Simulation summary

According to r2SCAN, Na5O4Tl [Pmmn, No. 59] has a ρ of 4.07 g/cm3, an energy above the lowest-energy combination of other phases of 15 meV/atom and a cohesion energy of 3.21 eV/atom.
Measurements on O4SSr (Pnma) find a formation enthalpy of -1450 kJ/mol (at 298 K). According to r2SCAN, O4SSr [I41/a, No. 88] has an E_form of -2.39 eV/atom.